Task: estimate the r²SCAN result for Sc<sub>2</sub>Mn<sub>3</sub>Fe [Cmcm] (remark: the magnetic order is undecided).
Answer: maximum on-site magnetic moment 3.37 Bohr magnetons, magnetization 0.42 T, abs(P(E<sub>F</sub>)) 1 % and energy by which FM order is favored over the best competing order -130 meV per magnetic atom

Q: What does r²SCAN give for Zr<sub>3</sub>FeCo<sub>8</sub> [R3m]?
A: The maximum on-site magnetic moment is 3.16 Bohr magnetons, the magnetization is 0.92 T, the abs(P(E<sub>F</sub>)) is 21 % and the energy by which FM order is favored over the best competing order is 24 meV per magnetic atom.

Q: What does r²SCAN give for α-SrCr<sub>2</sub>O<sub>4</sub>?
A: The maximum on-site magnetic moment is 2.38 Bohr magnetons, the magnetization is 0.00 T and the energy by which FM order is favored over the best competing order is -46 meV per magnetic atom.

Task: estimate the r²SCAN result for FeZn7 [Fm-3m].
Answer: maximum on-site magnetic moment 2.75 Bohr magnetons, magnetization 0.27 T, abs(P(E<sub>F</sub>)) 0.00 % and energy by which FM order is favored over the best competing order 11 meV per magnetic atom

Task: estimate the r²SCAN+U result for MnV2O5 [Cmcm].
Answer: maximum on-site magnetic moment 3.94 Bohr magnetons, magnetization 0.00 T and energy by which FM order is favored over the best competing order -12 meV per magnetic atom

Task: estimate the r²SCAN result for bixbyite Gd<sub>2</sub>O<sub>3</sub> (remark: the magnetic order is undecided).
Answer: maximum on-site magnetic moment 6.86 Bohr magnetons, magnetization 0.00 T and energy by which FM order is favored over the best competing order -5 meV per magnetic atom

Task: estimate the r²SCAN+U result for Mg<sub>30</sub>MnNbO<sub>32</sub> [P4/mmm] (remark: the magnetic order is undecided).
Answer: maximum on-site magnetic moment 4.20 Bohr magnetons, magnetization 0.04 T and energy by which FM order is favored over the best competing order -2 meV per magnetic atom

Q: What does r²SCAN+rVV10 give for MgZr<sub>6</sub>O<sub>12</sub> [R-3]?
A: The maximum on-site magnetic moment is 0.12 Bohr magnetons, the magnetization is 0.10 T, the abs(P(E<sub>F</sub>)) is 55 % and the energy by which FM order is favored over the best competing order is 7 meV per magnetic atom.

Q: What does r²SCAN give for Y2Co2I [P63/mmc] (remark: the magnetic order is undecided)?
A: The maximum on-site magnetic moment is 1.68 Bohr magnetons, the magnetization is 0.28 T, the abs(P(E<sub>F</sub>)) is 20 % and the energy by which FM order is favored over the best competing order is 4 meV per magnetic atom.

Q: What does r²SCAN give for Sr3IrO6 [P21/c]?
A: The maximum on-site magnetic moment is 1.19 Bohr magnetons, the magnetization is 0.00 T and the energy by which FM order is favored over the best competing order is -28 meV per magnetic atom.

Task: estimate the revTPSS result for MgFeGe [P4/nmm].
Answer: maximum on-site magnetic moment 2.01 Bohr magnetons, magnetization 0.49 T, abs(P(E<sub>F</sub>)) 29 % and energy by which FM order is favored over the best competing order 19 meV per magnetic atom

Q: What does r²SCAN+rVV10 give for MnIr5 [P2/m]?
A: The maximum on-site magnetic moment is 3.51 Bohr magnetons, the magnetization is 0.00 T, the abs(P(E<sub>F</sub>)) is 0.00 % and the energy by which FM order is favored over the best competing order is -152 meV per magnetic atom.

Task: estimate the r²SCAN result for Mg<sub>3</sub>TcN<sub>4</sub> [P2/c].
Answer: maximum on-site magnetic moment 0.63 Bohr magnetons, magnetization 0.14 T, abs(P(E<sub>F</sub>)) 100 % and energy by which FM order is favored over the best competing order 16 meV per magnetic atom

Task: estimate the r²SCAN+rVV10 result for Zr<sub>6</sub>BI<sub>12</sub> [R-3] (remark: the magnetic order is undecided).
Answer: maximum on-site magnetic moment 0.05 Bohr magnetons, magnetization 0.02 T and abs(P(E<sub>F</sub>)) 0.00 %

Task: estimate the r²SCAN result for Sr<sub>7</sub>In<sub>3</sub>O<sub>2</sub> [Cmmm] (remark: the magnetic order is undecided).
Answer: maximum on-site magnetic moment 0.10 Bohr magnetons, magnetization 0.01 T and abs(P(E<sub>F</sub>)) 12 %

Task: estimate the r²SCAN+U result for V5O6(BO3) [Cmc21].
Answer: maximum on-site magnetic moment 1.52 Bohr magnetons, magnetization 0.00 T and energy by which FM order is favored over the best competing order -6 meV per magnetic atom

Task: estimate the r²SCAN result for tetragonal NdFe2P2 [I4/mmm] (remark: 4f moments left out).
Answer: maximum on-site magnetic moment 2.27 Bohr magnetons, magnetization 0.00 T, abs(P(E<sub>F</sub>)) 0.00 % and energy by which FM order is favored over the best competing order -48 meV per magnetic atom

Task: estimate the r²SCAN+U+rVV10 result for Ti8O13 [R-3].
Answer: maximum on-site magnetic moment 0.62 Bohr magnetons, magnetization 0.00 T and energy by which FM order is favored over the best competing order -8 meV per magnetic atom

Q: What does r²SCAN give for CaNiPd<sub>3</sub>O<sub>8</sub> [R-3m]?
A: The maximum on-site magnetic moment is 1.67 Bohr magnetons, the magnetization is 0.00 T and the energy by which FM order is favored over the best competing order is -3 meV per magnetic atom.

Task: estimate the r²SCAN result for Cs<sub>2</sub>PdAg<sub>2</sub> [R-3m] (remark: the magnetic order is undecided).
Answer: maximum on-site magnetic moment 0.01 Bohr magnetons, magnetization 0.02 T and abs(P(E<sub>F</sub>)) 19 %

Q: What does r²SCAN give for Ni3Cu [Pm-3m]?
A: The maximum on-site magnetic moment is 0.62 Bohr magnetons, the magnetization is 0.47 T, the abs(P(E<sub>F</sub>)) is 62 % and the energy by which FM order is favored over the best competing order is 52 meV per magnetic atom.

When CuCr2O4 (I41/amd) is measured, the ordered moment is 2.61 μB (for Cr, the total of its ferrimagnetic and antiferromagnetic components, at 2 K, by neutron diffraction, on a powder) and the saturation moment per atom is 0.071 μB (tetragonally distorted normal spinel, approximate value).
Q: What does r²SCAN+U give for CuCr<sub>2</sub>O<sub>4</sub> [I4<sub>1</sub>/amd]?
A: The maximum on-site magnetic moment is 2.42 Bohr magnetons, the magnetization is 0.82 T and the energy by which FM order is favored over the best competing order is -90 meV per magnetic atom.

Task: estimate the r²SCAN result for Sr2CuIrO6 [I4/m] (remark: the magnetic order is undecided).
Answer: maximum on-site magnetic moment 1.10 Bohr magnetons and magnetization 0.00 T

Task: estimate the r²SCAN result for Fe<sub>6</sub>CoGe [R-3m].
Answer: maximum on-site magnetic moment 2.86 Bohr magnetons, magnetization 2.12 T, abs(P(E<sub>F</sub>)) 21 % and energy by which FM order is favored over the best competing order 161 meV per magnetic atom